Calculated properties

At the DFT (PBEsol) level, BaCaRuBO6 (F-43m) (remark: not the ground state) shows a magnetic moment of 0.11 μB/atom.
According to hybrid DFT (HSE06), Mo3SiC (Cmcm) has a calculated band gap of 0.00 eV.
At the MS0 level, CsRbCdNiF₆ (#216) (ferromagnetically ordered) (remark: doubtful: it includes the strain energy of another functional's geometry) shows a formation energy of -2.47 eV/atom.
At the PBEsol+DMFT level, NbRuCu (I4mm) shows a largest lasting moment of a d shell in the paramagnet of 0.113 μB, a largest instantaneous moment of a d shell of 1.708 μB and a mass enhancement of the quasiparticles of 1.166.
According to HSE06+BSE, CdTeMoO₆ (#113) (+3% strain applied along the [110] axis) has a binding energy of the lowest direct exciton of 0.784 eV, an energy of the lowest bright exciton of 3.652 eV and a refractive index at 589 nm with excitons of 2.374.
At the r2SCAN+D3(BJ) level, C₄H₁₀S (#1) shows an electron effective mass of 1.07 m_e.
According to DFT (r2SCAN), Cr₂Co₂C (#166) has a formation energy of 0.23 eV/atom.
At the TPSS level, B2 TiRu (-0.5% strain applied along the [111] axis) shows a volume of 14.3 Å³/atom. Measurements on unstrained TiRu (Pm-3m) find a volume of 14.42 Å³/atom (diffraction).
According to hybrid DFT (HSE06), Cs₃AsF₆ (#225) has a formation energy of -2.53 eV/atom.
According to rSCAN, A15 V3Si (Pm-3n) (+1% uniaxial strain along [110]) has a calculated band gap of 0.00 eV. As measured, unstrained V3Si (Pm-3n) has a band gap of 0 eV (a metal, no gap).
According to DFT (r2SCAN), LaOs₄As₁₂ (#204) (under an applied pressure of 3 GPa) has a lattice constant a of 8.522 Å, a density of 9.652 g/cm³, a mean distance to the nearest neighbour of 2.494 Å, a shortest distance from La to its first shell of neighbours of 3.238 Å, a longest distance from La to its first shell of neighbours of 3.238 Å and a change in volume of -1.946 %. Measurements on LaOs4As12 (Im-3) at ambient pressure find a = 8.544 Å.
According to DFT (r2SCAN), Rb₄HfTe₄ (#121) has a formation energy of -1.15 eV/atom.
According to DFT (r2SCAN), Zr₄MoN₅ (#166) has a volume of 11.7 Å³/atom.
According to PET-OMAD-S (machine-learned potential), Ta2O5 (C2/m) has a volume of 18.1 Å³/atom. In experiments on Ta2O5 (Pmmm), the volume is 12.73 Å³/atom (diffraction).
At the optB88-vdW+U+SOC level, CaCu₂Al (#166) shows a density of states within about 0.2 eV of the Fermi level of 0.455 states/eV per atom.
According to r2SCAN+D3(BJ), SrBi2O4 (C2/m) (at 2 GPa) has a longest distance from O to its first shell of neighbours of 2.274 Å and a change in volume of -5.498 %.